Calculated properties

Compound  Space group  Method  Remark  Highest zone-center phonon frequency [cm⁻¹]  experiment
ordered Zr0.75Ti0.25O2  I-42m, #121  r2SCAN  without LO-TO splitting  747  -
BaBeSiO4  Cm, #8  r2SCAN  without LO-TO splitting  975  -
La3Ga5SnO14  P321  PBEsol  without LO-TO splitting  728  -
ZnSb2O4  P4_2/mbc, #135  r2SCAN  without LO-TO splitting  740  highest zone-centre phonon 676 cm⁻¹ (micro-Raman)
Sr2La2O5  Cmce, #64  r2SCAN  without LO-TO splitting  516  -
Ga4As2O9  Pbam  r2SCAN  without LO-TO splitting  924  -
β-Y2Si2O7  -  r2SCAN  without LO-TO splitting  1081  -
wolframite NiWO4  -  r2SCAN+U  without LO-TO splitting  893  highest zone-centre phonon 892 cm⁻¹ (monoclinic wolframite, single crystal, 300 K, polarized Raman scattering)
M-YTaO4  C2/c  HSE06  without LO-TO splitting  831  highest zone-centre phonon 825 cm⁻¹ (powder, Raman at room temperature)
GeSiO4  P3121  r2SCAN  without LO-TO splitting  1113  -
alumotantite (AlTaO4)  -  r2SCAN  without LO-TO splitting  869  -
TlHPO3  P2_1/c, #14  HSE06  without LO-TO splitting  2936  -